KNd(SO4)2 (P-1): calculated and measured properties

### Volume
| source | value | notes |
|---|---|---|
| r2SCAN+rVV10 | 12.88 Å³/atom | calculated |
| r²SCAN | 13.24 Å³/atom | calculated |
| expt. | 13.70 Å³/atom | diffraction |

### Density
| source | value | notes |
|---|---|---|
| r2SCAN+rVV10 | 4.03 g/cm³ | calculated |
| r²SCAN | 3.92 g/cm³ | calculated |
| expt. | 3.7 g/cm³ | triclinic, pycnometry |
| expt. | 3.78 g/cm³ | triclinic, X-ray |